At the r2SCAN meta-GGA level, ZrCdIn2 (I4/mmm) shows a theoretical density of 8.21 g/cc, a cohesive energy (E_coh) of 3.18 eV per atom and a DOS at the Fermi level of 0.41 per eV per atom.
At the r2SCAN meta-GGA level, ZrIn4 (Cmcm) shows a calculated band-gap energy of 0.00 eV.
According to r2SCAN meta-GGA, CsNaO (P4/nmm) has an E_f of -1.22 eV per atom.
In the lab, BiTaO4 (P-1) shows a band gap of 2.77 eV (powder, UV-visible diffuse reflectance). At the DD-r2SCANH with spin-orbit coupling level, alpha-BiTaO4 shows a calculated band-gap energy of 4.72 eV.
Experimentally, KCoO2 (P4/nmm) has a volume of 14.36 Å³/atom (diffraction). According to r2SCAN+U, KCoO2 (P2_12_12_1) has an atomic volume of 15.6 A^3/atom.
At the HSEsol level, Rb2InBr5 (I4mm) shows a calculated band-gap energy of 3.65 eV.
At the r2SCAN+U level, SrCuFe2O5 (Cmcm) shows a magnetic moment of 0.00 Bohr magnetons per atom.
At the a test of r2SCAN+rVV10's magnetic order (no splitting calculated) level, Cs2MnSe2 (Ibam) shows an average altermagnetic splitting ⟨ΔE⟩ from HSE06 of 0.000 eV.
According to r2SCAN+rVV10, Ra2HgGe (Fm-3m) has a shear modulus G of 20 GPa and a Young's modulus (Y) of 49 GPa.
According to r2SCAN+rVV10, BaSe·2H2O (P4mm) has a magnetic moment of 0.00 Bohr magnetons per atom.
At the DFT (PBE) level, Na4UO5 (I4/m) shows a magnetic moment of 0.00 Bohr magnetons per atom.
At the r2SCAN+rVV10 level, MnSbO4 (P-1) shows a theoretical density of 6.14 g/cc, an E_compound − E_competing phases of 20 meV per atom and a cohesive energy (E_coh) of 4.77 eV per atom.
At the r2SCAN meta-GGA level, La2AsTe (R-3m) (spin polarization neglected) shows an E_f of -1.90 eV per atom.
According to DFT (PBE), LaRuB (P4/nmm) (no spin) has an E_f of -0.35 eV per atom.
At the r2SCAN meta-GGA level, RbFeSe2 (C2/c) shows a theoretical density of 4.10 g/cc, an E_compound − E_competing phases of -56 meV per atom and a cohesive energy (E_coh) of 3.57 eV per atom.
According to r2SCAN+rVV10, TlInS2-II (R-3m) has an E_f of -0.71 eV per atom.
According to DFT (PBE), ZrNi2Se (P6_3/mmc) has a magnetic moment of 0.00 Bohr magnetons per atom.
According to r2SCAN meta-GGA, CsCo2S3 (Cmcm) has a theoretical density of 3.78 g/cc, an E_compound − E_competing phases of 28 meV per atom, a cohesive energy (E_coh) of 3.90 eV per atom and a DOS at the Fermi level of 0.20 per eV per atom.
At the r2SCAN+rVV10 level, Co(IO3)3 (P6_3) shows a magnetic moment of 0.00 Bohr magnetons per atom.
According to DFT (PBE), Ta5C4 (I4/m) has an E_f of -0.61 eV per atom.
According to r2SCAN+rVV10, Hg2CdTe3 (Cmc2_1) has a shear modulus G of 13 GPa and a Young's modulus (Y) of 35 GPa.
At the DFT (PBEsol) level, BeB2C2 (Pmmn) (compare: elements) shows a V_0 (PBEsol) of 7.70 A^3/atom and a PBEsol formation energy of -0.096 eV per atom.
At the HSE06 hybrid DFT level, CsNbN2 (Fd-3m) shows a calculated smallest direct band-gap energy E_g,dir of 2.61 eV.
At the r2SCAN meta-GGA level, NaFe2S3 (P21/m) shows a calculated band-gap energy of 1.33 eV.